[PBEsol] RuPd2NiSi4 (No. 6), +1% uniaxial strain along [010], other dimensions held: electronic DOS in a window of about ±0.2 eV centered on the Fermi energy = 0.244 states/eV per atom, energy difference ΔE with respect to the unstrained lattice = 0.926 meV per atom, uniaxial tensile stress (negative in compression) = 2.105 GPa
[r²SCAN] CoPt2Ni5 (No. 139): average volume per atom = 11.9 A^3/atom
[GFN1-xTB (tight binding)] Ga2Al3P5 (No. 160): average volume per atom = 21.8 A^3/atom
[PBEsol] ZrTi2C (No. 65): formation enthalpy = -0.46 eV per atom
[PBEsol] Mg4GaSn5 (No. 123): average volume per atom = 23.1 A^3/atom
[PBEsol] CoNiAl4O8 (No. 216) (remark: not the ground state): incompressibility = 205 GPa
[r²SCAN] SnSi4C (No. 44), -1.2% biaxial strain in the (001) plane: unit-cell parameter a = 3.622 Å, lattice constant b = 3.733 Å, length of lattice vector c = 16.21 Å, ρ = 3.683 g/cm3, nearest-neighbor distance averaged over all atoms = 2.207 Å, shortest Si–neighbor distance in the first coordination shell = 2.045 Å
[WC] Ti2TaFe (No. 123) (remark: doubtful: it includes the strain energy of another functional's geometry): formation enthalpy = -0.19 eV per atom
[HSE06] Au2CdGeS3Te (Cm): ρ = 6.618 g/cm3, nearest-neighbor distance averaged over all atoms = 2.360 Å, unit-cell parameter a = 8.496 Å, lattice constant b = 8.043 Å, length of lattice vector c = 7.223 Å, angle β between the conventional lattice vectors a and c = 125.3 deg
[HSE06+BSE] Mg2AlBiO6 (No. 146), -0.8% biaxial strain in the (0001) plane: binding energy of the lowest Q = 0 exciton = 0.539 eV, lowest bright exciton energy = 2.838 eV, refractive index n at 589 nm with electron-hole interaction = 2.167
[MACE-MPA-0 (machine-learned potential)] Ca2Co2SiN (No. 71), -1.5% biaxial strain in the (010) plane: average volume per atom = 15.9 A^3/atom
[PET-OMat-S (machine-learned potential)] YCo5 (P6/mmm): average volume per atom = 13.7 A^3/atom; vs experimental value: volume = 14.06 Å³/atom (diffraction)
[r²SCAN] Cu2CdSiSe2Te2 (No. 5): effective mass of electrons = 0.10 m_e
[r²SCAN] SrCaNi4F12 (No. 12): net magnetization = 0.44 μ_B/atom
[HISS] HfPdCdAl (F-43m): incompressibility = 134 GPa
[r²SCAN0] BaSrAgBi (No. 216), -2% biaxial strain in the (111) plane: average volume per atom = 34.1 A^3/atom
[GFN1-xTB (tight binding)] B6P5As (Cm): directionally averaged hole effective mass (harmonic mean) = 0.229 m_e
[MACE-MPA-0 (machine-learned potential)] BaSr3Hf4O12 (Amm2): lowest optical phonon frequency at Γ (imaginary shown as negative) = -27.24 cm^-1
[HSE06] MgZn5SiO8 (No. 71), on the lattice of Zn5CdSiO8: computed minimum direct energy gap = 3.129 eV, median optical excitation energy = 11.03 eV
[PBEsol] Mn3Ni5 (Cmmm), +2% uniaxial strain along [010]: average volume per atom = 11.4 A^3/atom
[r²SCAN+D3(BJ)+SOC] WMoAuAl5 (No. 25): formation enthalpy = -0.30 eV per atom
[MACE-MPA-0 (machine-learned potential)] Sc3Ir2Mg3 (P-62m) (remark: without LO-TO splitting): highest Γ-point phonon frequency = 275 cm^-1
[r²SCAN] Ti4N5 (No. 87), +5.4% shear strain between [110] and [001] (remark: doubtful: two programs disagree under PBEsol): extinction coefficient κ (λ = 589 nm) = 1.699
[LDA] WTi2S6 (No. 187): average volume per atom = 17.7 A^3/atom